Formula & Symmetry & System & expt. & Functional & Calculated band gap [eV] \\
\hline
Na4SiCN4 & #12 & - & - & HSE06 hybrid DFT & 2.2 \\
strontium zinc phosphide SrZnP & #12 & - & - & LDA (VWN) & 0.5 \\
Sc2Au2CuZnAl2 & P-4m2 & - & - & WC & 0.0 \\
LaCu4In & F-43m & +1% biaxial strain in the (001) plane & - & HSE06 hybrid DFT & 0.2 \\
cesium gold chloride Cs5AuCl4 & #139 & on the lattice of Cs5AuBr4 & - & PBEsol+D3 & 2.8 \\
CrB-type ZrAl & Cmcm & - & band gap = 0 eV (metallic, no gap) & WC & 0.0 \\
Zn2HgS2Se & #8 & - & - & r2SCANh & 1.1 \\
barium cyanamide & #166 & -0.5% biaxial strain in the (0001) plane & - & HSE06 hybrid DFT & 4.1 \\
GaAl4NPAs3 & #8 & - & - & HSE06 hybrid DFT & 1.2 \\
MgPb3Sn2Se6 & P3m1 & +5.4% shear strain between [11-20] and [1-100] & - & GGA-PBEsol & 0.0 \\
silver tetracyanoborate & #215 & - & - & HSE06 hybrid DFT & 6.0 \\
CdHgVO4 & Cm & - & - & mTASK & 1.4 \\
NaLiNb2S4 & P-3m1 & - & - & HSE12 & 1.3 \\
Al3Cu3SiSe8 & #81 & - & - & HSE06 hybrid DFT & 2.6 \\
Ba2NiN2 & Fmmm & - & - & HSE06 hybrid DFT & 1.6 \\
Sb2S2Te & #160 & - & - & TM & 0.6 \\
CaZrSi2O7 & C2 & - & - & DD-RSH-CAM & 8.8 \\
magnesium scandium germanide Mg2ScGe & #123 & - & - & GGA-PBEsol & 0.0 \\
intermetallic TaMo5 & #65 & at 10 GPa & - & HSE06 hybrid DFT & 0.0 \\
ordered W0.5Mo0.5Se2 & #160 & - & W0.5Mo0.5Se2 (monolayer, P63/mmc): optical gap = 1.65 eV (monolayer, 12 K, photoluminescence) & rVV10 & 0.8 \\
ordered Sn0.25Si0.75 & #166 & - & - & r2SCANh & 0.8 \\
ordered Mg0.75Hg0.25Te & #215 & +3% uniaxial strain along [001] & - & GGA-PBEsol & 1.1 \\
intermetallic Y2AuAg & #225 & - & - & GGA-PBEsol & 0.0 \\
niobium titanium ruthenium nitride NbTi2RuN4 & #156 & on the lattice of NbMo2RuN4 & - & HSE06 hybrid DFT & 0.0 \\